When Ag2HgI4 (I-42m) is calculated with HISS, the average volume per atom is 39.3 Å^3/atom. Measurements on Ag2HgI4 (I-4) find a volume of 36.01 Å³/atom (diffraction).
When tetragonal Hf1 N2 S1 Ti1 (No. 107) is calculated with PBEsol+DMFT, the largest persistent d-electron local moment in the paramagnet is 0.000 μB and the maximum instantaneous local moment of a d shell is 1.329 μB.